DFT results

ordered In0.75Ga0.25P in P-43m by r2SCAN+rVV10 => shear modulus 38 GPa, Young's modulus 98 GPa
FeCoB in Ima2 by r2SCAN => shear modulus 145 GPa, Young's modulus 367 GPa
Ba10Cu5O17 in Immm by r2SCAN => shear modulus 42 GPa, Young's modulus 110 GPa
LiCrSi2O6 in C2/c by r2SCAN+U => shear modulus 79 GPa, Young's modulus 198 GPa
Fe3Ir13 in Amm2 by r2SCAN => shear modulus 183 GPa, Young's modulus 461 GPa
LaCo9Si4 in I4/mcm by r2SCAN => shear modulus 78 GPa, Young's modulus 207 GPa
AlTi4N3 MAX phase by r2SCAN => shear modulus 163.8 GPa, Young's modulus 391 GPa; vs experiment: shear modulus = 127 GPa (polycrystal, 295 K, ultrasonic pulse-echo), Young's modulus = 310 GPa (polycrystal, under 1 vol% TiN)
K2NaAlAs2 in Ibam by r2SCAN+rVV10 => shear modulus 17 GPa, Young's modulus 42 GPa
Ag2ZnMnO4 in P2/c by r2SCAN+U => shear modulus 40 GPa, Young's modulus 109 GPa
DyCr2Si2C in P4/mmm by PBEsol => shear modulus 120 GPa, Young's modulus 293 GPa
C6H3O4N2Cl in P21/c by r2SCAN+rVV10 => shear modulus 6 GPa, Young's modulus 15 GPa
CoNi3 in P63/mmc by r2SCAN => shear modulus 79 GPa, Young's modulus 211 GPa
BaBe2(PO4)2 in P-3m1 by r2SCAN => shear modulus 49 GPa, Young's modulus 125 GPa
Fe5Ni2 in C2/m by PBEsol => shear modulus 127 GPa, Young's modulus 316 GPa
silicon monotelluride in Cmc21 by r2SCAN => shear modulus 14 GPa, Young's modulus 35 GPa
Fe3Al3Ge2 in P-1 by r2SCAN => shear modulus 69 GPa, Young's modulus 171 GPa
K2NiF4-type Ca2GeO4 in I4/mmm by r2SCAN => shear modulus 96 GPa, Young's modulus 239 GPa
Pt2V8O15 in C2/c by r2SCAN => shear modulus 71 GPa, Young's modulus 190 GPa
Si3P4 in I-42m by r2SCAN => shear modulus 57 GPa, Young's modulus 135 GPa
ZrNb2C2 in C2/c by r2SCAN => shear modulus 111 GPa, Young's modulus 283 GPa
LaMg4Ni2 in P42/mnm by r2SCAN => shear modulus 23 GPa, Young's modulus 60 GPa
Sr2SiS4 in P21/m by r2SCAN => shear modulus 18 GPa, Young's modulus 48 GPa
ordered W0.25Mo0.75 in Fm-3m by r2SCAN => shear modulus 136 GPa, Young's modulus 352 GPa
K2Zr(BO3)2 in R-3m by r2SCAN => shear modulus 40 GPa, Young's modulus 103 GPa